Calculated properties

tetragonal CaNiGeH [P4/nmm], Ga_Ge defect, 25% Ga by vdW-DF-C09 -> N(E) within ~0.4 eV of EF 0.385 states/eV per atom
hexagonal LiBaBi [P-6m2] by SevenNet-0 (machine-learned potential) -> heat of formation -0.87 eV atom⁻¹
AuZnP3 [C2/m] by PET-OMAD-S (machine-learned potential) -> B0 75 GPa
monoclinic HfZrS2Se2 [Cm], 2D form, 2 layers by PBE+D3(BJ) -> ionization potential (IP) 5.69 eV
Li4MgHg2Ge [R3m], Al substituting for Hg (8-fold site), 1 in 8 by DFT (PBEsol) -> cell parameter a 4.570 Å, c-axis length 22.69 Å, mean distance between the dopant and its 8 nearest neighbours 2.797 Å, relative change in volume per atom -0.276 %
Mg4SnGeSi2O12 [P1] by DFT-LDA -> CBM effective mass 0.47 m0
monoclinic In4S5Se [C2] by DFT (PBE) -> B0 64 GPa
monoclinic Sb4Se3Te2S [Cm] by DFT-LDA (remark: doubtful: it includes the strain energy of another functional's geometry) -> heat of formation -0.19 eV atom⁻¹
tetragonal AlIn2Ga2P5 [I-4m2] by DFT (PBE) -> directionally averaged hole effective mass (harmonic mean) 0.204 m0, G_Hill 40.43 GPa, Hill-averaged Young's modulus 101.7 GPa, C11 131.5 GPa, C12 26.53 GPa, C13 51.59 GPa
monoclinic Ge3SiO8 [C2/m] by DFT (PBEsol) -> cell parameter a 8.716 Å, cell length b 5.676 Å, c-axis length 4.373 Å, volumetric mass density 5.740 g cm⁻³, mean nearest-neighbour distance 1.827 Å, lattice parameter β (conventional cell) 90.20 °
trigonal InAlN2 [P3m1] by DFT (PBEsol) (remark: doubtful: it includes the strain energy of another functional's geometry) -> heat of formation -0.66 eV atom⁻¹
CuScAsCl [R3m], sheet, 1 layer by r2SCAN meta-GGA (remark: doubtful) -> electron work function 3.64 eV
rhombohedral InGaZnO4 [R3m], neutral V_Zn defect, 28-atom cell by DFT (PBEsol) -> M_tot per cell 2 Bohr magnetons, highest spin magnetic moment among all atomic sites 0.405 Bohr magnetons
α-Ga2O3 (0001) surface, 9.0 Å film by DFT (PBEsol) -> CBM depth below vacuum 4.06 eV [measured: Ga2O3 (C2/m): electron affinity 4 eV (approximate)]
YAuPb [F-43m], (110) surface, 9.5 Å film by r2SCAN meta-GGA (remark: doubtful: it includes the strain energy of another functional's geometry) -> surface energy per unit area 1.13 J/m2
tetragonal NaCuO [I4/mmm] by PBEsol+U+D3 -> computed widest DOS gap near the Fermi level EF 1.611 eV, computed highest occupied to lowest unoccupied eigenvalue gap 1.611 eV
Pd [Fm-3m], (001) surface, 9.7 Å film by LDA+SOC -> N(E) within ~0.2 eV of EF 2.028 states/eV per atom
tetragonal TiNbCo2 [P4/mmm] by DFT (PBE) -> computed energy band gap 0.00 eV
orthorhombic CaZn4Cu [Cmmm] by DFT-LDA (remark: doubtful) -> CaCu5–CaZn5 mixing energy (P6/mmm endmembers as reference) -18.94 meV/atom
Ag2F [P-3m1] by SevenNet-l3i5 (machine-learned potential) -> V/N 15.6 A^3/atom [measured: volume 14.56 Å³/atom (diffraction)]
tetragonal LuSH [P4/nmm], neutral V_S defect, 24-atom cell, from the pure elements by WC (remark: doubtful: it includes the strain energy of another functional's geometry) -> defect formation energy 4.09 eV
rhombohedral Sc8AlGaN10 [R-3m] by SevenNet-l3i5+D3(BJ) (machine-learned potential) -> heat of formation -1.83 eV atom⁻¹
monoclinic In2AlPAs2 (010) surface [Cm], 4.1 Å film by DFT-LDA -> mean nearest-neighbour distance 2.398 Å, z_max − z_min of the slab's atomic positions 2.756 Å, shortest interatomic distance d_min 2.314 Å
orthorhombic Sn5PbS4Se2 [Amm2] by MACE-MPA-0 (machine-learned potential) (remark: doubtful: the cell and its end members may not have kept one structure) -> Pb3S2Se–Sn3S2Se mixing energy (I4/mmm endmembers as reference) -0.616 meV/atom
TaVRu2 [P4/mmm], (110) surface, 10.3 Å film by r2SCAN meta-GGA -> surface energy per unit area 2.82 J/m2
monoclinic Al5InAs6 (010) surface [Cm], 18.3 Å film by DFT (PBEsol) -> ionization potential (IP) 5.26 eV
trigonal Al8Se5S3 [P3m1], Cd_Al defect (site 5 of 8), 1 in 24 by r²SCAN+D3(BJ) -> highest spin magnetic moment among all atomic sites 0.077 Bohr magnetons
monoclinic BiSb (010) surface [P21/m], 4.5 Å film by rVV10 -> electron work function 4.34 eV
rock-salt BaSe [Fm-3m], (001) surface, 13.1 Å film by PET-OMat-S (machine-learned potential) -> surface energy per unit area 0.29 J/m2
tetragonal InAl2PAs2 (100) surface [I-4m2], 4.1 Å film by revTPSS -> CBM depth below vacuum 3.67 eV
hexagonal FeNbSe4 [P-6m2] by DFT-LDA -> N(E) within ~0.4 eV of EF 0.675 states/eV per atom, degree of spin polarisation around EF -10.54 %, highest spin magnetic moment among all atomic sites 1.735 Bohr magnetons
orthorhombic AgCuAs2Te2 (100) surface [Pmn21], 8.7 Å film by rev-vdW-DF2 (remark: doubtful: it includes the strain energy of another functional's geometry) -> surface energy per unit area 0.40 J/m2